formula	symmetry	system	lab value	method	remark	result
monoclinic K2CrBr4	C2/m	-	-	r²SCAN+rVV10	-	mean atomic volume 36 Å3/atom
hexagonal RbLuCdF6	P-6	-	-	r2SCAN	-	theoretical energy band gap 5.6 eV
hexagonal Ti3Fe3SiAs2	P-62m	-	-	PBE	-	maximum local magnetic moment 1.52 μB; spontaneous magnetization 0.00 T; absolute DOS spin polarization at E_F 0.0 %; min(E_non-FM) − E_FM -13 meV per magnetic atom
YPt4Al	Cmmm	-	-	r2SCAN	-	mean atomic volume 18 Å3/atom
rhombohedral SrZrO3	R-3	-	SrZrO3 (orthorhombic perovskite, Pnma): formation enthalpy = -1768 kJ/mol (powder, 298.15 K, emf third-law analysis combined with binary oxide data)	r2SCAN	-	ΔH_f -3.5 eV per atom
KCoFe3O7	P3	-	-	r²SCAN linear response	-	magnon bandwidth from linear-response theory 264 meV; θ_CW (linear response) -1503 K; magnon velocity from linear response 55.0 km s⁻¹
tetragonal Ba2RuO5	P4/mmm	-	-	r2SCAN	-	maximum local magnetic moment 0.91 μB; spontaneous magnetization 0.00 T; absolute DOS spin polarization at E_F 0.0 %; min(E_non-FM) − E_FM -32 meV per magnetic atom
hexagonal TlScSe2	P6_3/mmc	-	-	r2SCAN	-	net magnetization 0.0 Bohr magnetons per atom
FeO	Immm	-	-	r²SCAN+U+rVV10	the magnetic order is undecided	net magnetization 0.0 Bohr magnetons per atom
orthorhombic Cr3NiSb4	Fmm2	-	-	r2SCAN	-	mean atomic volume 20 Å3/atom
LaMn2TaO6	P42/n	double counting: following, kelvin: 600	-	PBEsol+DMFT at 600 K, paramagnetic	-	paramagnetic DFT+DMFT gap 3.1 eV; largest long-lived local moment along one axis in paramagnetic DMFT 4.8 μB; highest DMFT-calculated instantaneous local moment along the quantization axis 4.85 μB
tetragonal BaPt2Ge2	I4/mmm	-	-	r2SCAN	-	mean atomic volume 23 Å3/atom
hexagonal CaIn2Sb2	P6_3/mmc	-	-	r²SCAN+rVV10	-	net magnetization 0.0 Bohr magnetons per atom
TiBr	P-3m1	-	-	rev-vdW-DF2	-	net magnetization 0.0 Bohr magnetons per atom
KNiPt3O8	R-3m	-	-	r²SCAN+U	-	mean atomic volume 16 Å3/atom
tetragonal KH2PO4	-	-	-	DD-r²SCANH	-	DD-r2SCANH minimum direct gap minus fundamental gap 0.00 eV
cubic Cs2AgSbCl6	-	-	-	PBE	-	volumetric mass density 3.69 g/cc; formation energy ΔE_cp relative to the most competing phases -1 meV atom⁻¹; cohesive energy (E_coh) 2.86 eV per atom
K2PtBi2	P21/c	-	-	HSE06	-	theoretical energy band gap 0.3 eV
orthorhombic Sr4CoO4N	Cmcm	-	-	a learned potential, on a structure that the potential relaxed and DFT didn't	-	volume of the MLFF-optimized structure without DFT optimization 15.71 Å3/atom; MLIP formation energy (MLIP-relaxed structure, no DFT relaxation) -2.348 eV per atom; MLIP energy above competing phases (MLIP-relaxed structure, no DFT relaxation) 120 meV atom⁻¹
NaSnSb	R3m	-	-	r2SCAN	-	theoretical energy band gap 0.1 eV
monoclinic TlIn3S5	C2/m	-	-	PBE	-	net magnetization 0.0 Bohr magnetons per atom
rhombohedral HSi2O3Cl	R3	-	-	r²SCAN+rVV10	-	ΔH_f -2.2 eV per atom
(POCl3)2(Cl2)	P-1	-	-	r²SCAN+D4	-	volumetric mass density 1.98 g/cc; formation energy ΔE_cp relative to the most competing phases 13 meV atom⁻¹
rhombohedral Cr2SbAsO6	R3	-	-	r²SCAN+rVV10	-	maximum local magnetic moment 2.32 μB; spontaneous magnetization 0.00 T; min(E_non-FM) − E_FM -101 meV per magnetic atom